Computed values

formula & space group & system & theory & remark & result & measured \\
\hline
Bi$_2$Te$_3$ (bismuth telluride) & R$\bar{3}$m & nanosheet, 3L & MACE-MPA-0+D3(BJ) (machine-learned potential) & - & cleavage energy 0.48 J/m² & - \\
BiSb$_3$Te$_6$ & Cm & nanosheet, 1 monolayer & r²SCAN & - & ionization energy 5.14 eV & - \\
Mg (magnesium) & R$\bar{3}$m & (0001) facet, 20.8 Å thick layer & GGA-PBE & doubtful: it includes the strain energy of another functional's geometry & surface energy 0.54 J/m² & Mg (P63/mmc): mean surface energy 0.79 J/m² \\
tetragonal zirconium dioxide & - & P-for-O substitution (PO), 6.25% P-doped & r²SCAN & - & net spin moment of the cell 1 μB; largest spin moment on one atom 0.288 μB & - \\
TiCu6Al & Pmm2 & - & r²SCAN & - & volume 12.3 Å³ per atom & - \\
Be$_6$TeS$_5$ & Cm & - & PET-MAD-S 1.6 (machine-learned potential) & - & volume 15.6 Å³ per atom & - \\
V$_3$As$_2$Se$_3$ & P31m & neutral vanadium-on-As antisite, calculated in a cell of 24 atoms & AM05 & doubtful & density of states within about 0.4 eV of the Fermi level 0.815 states/eV per atom; spin polarisation near the Fermi level -1.56 %; net spin moment of the cell 1.923 μB; largest spin moment on one atom 1.004 μB & - \\
orthorhombic germanium selenide & - & nanosheet, 4L & rev-vdW-DF2 & - & ionization energy 4.73 eV & GeSe (orthorhombic (GeS-type, Pnma)): ionisation energy 5.47 eV (photoemission) \\
IrWO$_4$(100) & Cmmm & 9.8 Å thick layer & GGA-PBEsol & - & surface energy 1.90 J/m² & - \\
Cu2Sb2Se5 & P-3m1 & sheet, 1 layer & PBEsol+D3(BJ) & - & density of states within about 0.2 eV of the Fermi level 0.595 states/eV per atom & - \\
V$_2$NbTaO$_{10}$ & Pm & neutral vanadium vacancy ($\mathrm{Vac_{V}}$) (4-fold site), calculated in a cell of 28 atoms & GGA-PBE & doubtful & net spin moment of the cell 3 μB & - \\
Si9Ge3N16 & P1 & neutral Si vacancy (site 7 of 9), 28-atom cell & LDA & doubtful: the run may have ended in a false, metastable or unconverged electronic or spin state & net spin moment of the cell 1.967 μB; largest spin moment on one atom 0.646 μB & - \\